DFT results

| crystal | space group | case | theory | volume [Å³ per atom] | expt. |
|---|---|---|---|---|---|
| rock-salt ZrN | - | (001) biaxial strain, ε = +2.4% | DFT-PBEsol | 12.3 | unstrained ZrN (Fm-3m): volume 11.99 Å³/atom (diffraction) |
| L12 NbZn3 | Pm-3m | - | r2SCAN+rVV10 | 14.7 | volume 15.22 Å³/atom (diffraction) |
| hexagonal intermetallic Mn$_{6}$GaSn | P-6m2 | +1.6% uniaxial strain parallel to [0001] | MACE-MPA-0 (machine-learned potential) | 13.5 | - |
| A15 RhNb$_{3}$ | - | - | DFT-PBE | 17.2 | volume 16.73 Å³/atom (diffraction) |
| monoclinic GeSi$_{2}$N$_{4}$ | Cc | (001) biaxial strain, ε = -2% | GFN1-xTB (tight binding) | 10.6 | - |
| MnMo3 | R-3m | - | PET-OMat-S (machine-learned potential) | 14.5 | - |
| defect chalcopyrite Ga$_{2}$CdTe$_{4}$ | I-4 | +1.5% uniaxial strain parallel to [001] | SevenNet-0 (machine-learned potential) | 33.6 | unstrained Ga2CdTe4 (I-4): volume 31.32 Å³/atom (diffraction) |
| trigonal ordered Ga$_{0.5}$Al$_{0.5}$N | P3m1 | (0001) biaxial strain, ε = -1.6% | DFT (r2SCAN) | 10.7 | - |